Crystal & Space group & Case & Theory & Remark & Result & experiment \\
\hline
SrCo3O4 & P4/mmm & - & r²SCAN & doubtful & Voigt–Reuss–Hill shear modulus 41.40 GPa; Young's modulus (Voigt–Reuss–Hill average) 107.8 GPa; elastic modulus C$_{11}$ 298.1 GPa; elastic modulus C$_{12}$ 111.2 GPa; elastic modulus C$_{13}$ 29.37 GPa; elastic modulus C$_{33}$ 79.73 GPa & - \\
α-Sr$_{2}$VO$_{4}$ & - & under biaxial strain of +1.6% in the (100) plane & MACE-MPA-0 (machine-learned potential) & - & cell volume per atom 14 A^3/atom & unstrained Sr2VO4 (I4/mmm): volume = 13.22 Å³/atom (diffraction) \\
TaPdAl & No. 107 & - & PBEsol & - & direction-averaged resistivity scaling figure of merit (ρ$_{0λ}$) 16.68 10⁻¹⁶ Ω m²; resistivity–mean free path product in the basal plane 14.22 10⁻¹⁶ Ω m²; out-of-plane (c-axis) ρλ product 25.45 10⁻¹⁶ Ω m²; ν$_{H}$ 0.298; longitudinal sound velocity v$_{l}$ (polycrystalline) 5.203 km s⁻¹; transverse sound velocity v$_{t}$ of the polycrystalline aggregate 2.793 km s⁻¹ & - \\
AgInGeSe$_{4}$ & No. 82 & +0.5% [001] uniaxial strain & MACE-MPA-0 (machine-learned potential) & - & lowest zone-centre optic mode frequency (negative when imaginary) 45.42 cm^-1 & - \\
RhAlBr$_{6}$ & No. 5 & - & PET-OMat-S+D3(BJ) (machine-learned potential) & - & cell volume per atom 26 A^3/atom & - \\
Ga$_{5}$P$_{2}$As$_{3}$ & No. 160 & - & r²SCAN & - & lowest zone-centre optic mode frequency (negative when imaginary) 49.17 cm^-1; orientation-averaged phonon thermal conductivity at room temperature 33.73 W/mK; phonon thermal conductivity perpendicular to the c-axis at room temperature 37.12 W/mK; directionally averaged lattice thermal conductivity at room temperature without isotope scattering 34.54 W/mK & - \\
CaSnCl4 & C2/m & - & LDA & - & formation energy per atom -1.9 eV/atom & - \\
Ruddlesden-Popper Ba2SnO4 & I4/mmm & +0.8% biaxial strain in the (001) plane & optB88-vdW & - & cell volume per atom 17 A^3/atom & unstrained Ba2SnO4 (I4/mmm): volume = 16.17 Å³/atom (diffraction) \\